Compound & Space group & Case & Method & Remark & Result & measured \\
\hline
rock-salt GaAs & Fm$\bar{3}$m, no. 225 & - & PET-OMat-S (machine-learned potential) & - & atomic volume 19.5 Å³ per atom & GaAs (F-43m): volume = 22.59 Å³/atom (diffraction) \\
Fe$_2$CoAl & P4/mmm, no. 123 & - & PBE & without LO-TO splitting & ω$_{max}$(Γ) 356 cm^-1 & - \\
spinel Na$_2$WO$_4$ & - & -4.5% strain along the [111] axis, no transverse cell relaxation & LDA & - & conduction-band effective mass 0.52 m_0 & - \\
MgS & P6$_3$mc, no. 186 & - & PBEsol & - & wavenumber of the lowest-lying optical phonon at the Brillouin zone centre (negative if imaginary) 33.20 cm^-1; mean electronic dielectric constant ε$_∞$ 4.118; orientationally averaged refractive index in the long-wavelength limit 2.029; optical anisotropy Δn (n$_e$ − n$_o$) 0.007 & MgS (B1, Fm-3m): refractive index = 2.271 (at 589 nm); MgS (rock-salt, Fm-3m): electronic permittivity = 5.11 \\
Ca$_4$NSbBr$_2$ & I$\bar{4}$m2, no. 119 & at 4 GPa & revPBE+D3(BJ) & doubtful & harmonic mean of the directional hole effective masses 0.825 m_0 & - \\
TiZrO$_4$ & P$\bar{4}$m2, no. 115 & using the HfZrO$_4$ cell parameters & PBE & - & computed minimum vertical band gap 2.309 eV & unstrained TiZrO4 (alloy, Pbcn): band gap = 3.65 eV (diffuse reflectance at room temperature) \\
Ni2CuSn & Amm2 & - & PET-OMat-S (machine-learned potential) & - & polycrystalline shear modulus in the Voigt-Reuss-Hill approximation 51.56 GPa; modulus of elasticity (Hill average) 138.6 GPa & - \\
MgCdInGa$_3$O$_8$ & R3m, no. 160 & - & SevenNet-l3i5 (machine-learned potential) & - & wavenumber of the lowest-lying optical phonon at the Brillouin zone centre (negative if imaginary) 97.62 cm^-1 & - \\